{"compound": "MgZn2", "space_group": "C2/c", "method": "r2SCAN", "average volume per atom [Å3/atom]": 16, "observed": "MgZn2 (P63/mmc): volume 16.23 Å³/atom (diffraction)"}
{"compound": "MoAl", "space_group": "No. 227", "method": "r2SCAN", "remark": "doubtful: the average over energy may be far from the value at the Fermi level itself, and can even change the other way", "DOS near EF (about ±0.4 eV) [states/eV per atom]": 0.326}